Computed values

When ZrO2 (P21/c) is measured, the band gap is 5.5 eV. According to r2SCAN, zirconia (Pnma, No. 62) has a calculated band gap Eg of 4.71 eV.